Simulation summary

DFT-r2SCAN predicts that CsAuHg (P21/c) has an E_f of -0.29 eV/atom.

r2SCAN+U predicts that SrMnSi2O6 (I4/m) has a maximum local moment m_max of 4.10 μ_B, a saturation magnetisation μ_0M_s of 0.00 T and a FM stabilisation energy against the most favourable competing order of -3.7 meV per magnetic atom.

DFT-r2SCAN gives MoAu2O4 (P2/c) a volume of 14.1 Å^3/atom.

DFT-r2SCAN gives NbTc2 (I4/mmm) an E_f of -0.12 eV/atom.

r2SCAN+rVV10 predicts that Mo3IrTe5 (C2/m) (remark: the magnetic order is undecided) has a magnetic moment of 0.03 μ_B/atom.

DFT-HSE06 gives MnAl2O5 (Cmcm) a calculated energy band gap of 2.75 eV.

DFT-r2SCAN predicts that a (102)-oriented Cu5Co3 surface (P4/mmm) has a γ_surf of 2.06 J m-2.

DFT-r2SCAN predicts that Cu2Ge2O5 (Pnma) has an E_f of -1.24 eV/atom.

r2SCAN+rVV10 predicts that Nb2AlScTe6 (Pmn21) has a ρ_calc of 6.23 g/cm³, a crystal binding energy relative to isolated atoms of 4.40 eV/atom and a DOS(E_F) of 0.261 per eV per atom.

DFT-r2SCAN predicts that Ga2MnSi3 (Pbcn) has a volume of 14.2 Å^3/atom.

DFT-r2SCAN predicts that a (111)-oriented Bi2Ba4O9 surface (P21/c) (remark: may be polar) has a γ_surf of 0.74 J m-2.

DFT-HSE06 gives IrZrYO6 (Pca21) a magnetic moment of 0.00 μ_B/atom.

DFT-r2SCAN gives La6O8(O2) (P21/c) an E_f of -3.46 eV/atom.

PBEsol+DMFT at 600 K with a fixed double counting, paramagnetic predicts that MnAl3 (P42/mnm) (double counting: fixed, bands: pbesol, kelvin: 600) has a calculated paramagnetic-phase band gap from dynamical mean-field theory of 0.0 eV, a DMFT mass enhancement of 2.00, a coefficient of the T-linear electronic heat capacity per formula unit in DMFT of 17.8 mJ/(mol K²), a largest long-lived local moment of the paramagnet along a single axis from dynamical mean-field theory of 0.87 μ_B and a largest DMFT instantaneous on-site magnetic moment (z component) of 2.04 μ_B. Measurements on MnAl3 (phase not stated) find a band gap of 0 eV (metallic, no gap).

r2SCAN+U predicts that potassium vanadyl phosphate (P4/n) (remark: the magnetic order is undecided) has a maximum local moment m_max of 0.71 μ_B, a saturation magnetisation μ_0M_s of 0.09 T and a FM stabilisation energy against the most favourable competing order of 0.0 meV per magnetic atom.

DFT-r2SCAN gives CrGe4 (Pmma) a magnetic moment of 0.00 μ_B/atom.

DFT-HSE06 gives HgNdCsTe3 (Cmcm) (remark: 4f levels left out) a calculated smallest direct gap of 1.70 eV and a calculated E_gap with SO coupling of 1.48 eV.

DFT-HSE06 gives Mn2SiO4 (Fddd) a volume of 11.3 Å^3/atom. As measured, Mn2SiO4 (Pnma) has a volume of 11.62 Å³/atom (diffraction).

r2SCAN+DMFT at 600 K with a fixed double counting gives Ti2Ta5Mn (Pn-3m) (double counting: fixed, bands: r2scan, kelvin: 600) a relative DMFT spectral weight of the magnetic ions at the poorer gap edge (taken as 0 for no gap or a gap set by a wide band) of 0.00 %.

r2SCAN+U gives Ga6FeCu5O13 (P-6m2) a volume of 11.0 Å^3/atom.

r2SCAN+U gives NaVSO4F2 (P21/c) (remark: the magnetic order is undecided) a maximum local moment m_max of 1.55 μ_B, a saturation magnetisation μ_0M_s of 0.22 T and a FM stabilisation energy against the most favourable competing order of 0.0 meV per magnetic atom.

DFT-r2SCAN gives NbNi2Si (Pm) a volume of 12.6 Å^3/atom.

DFT-PBEsol gives CaY5Ni2N6 (P4mm) an E_f of -1.42 eV/atom.

DFT-r2SCAN gives CaAs2Se4 (P4/mmm) a ρ_calc of 4.44 g/cm³, an energy above the convex hull of competing phases of 158 meV/atom, a crystal binding energy relative to isolated atoms of 3.17 eV/atom and a DOS(E_F) of 0.05 per eV per atom.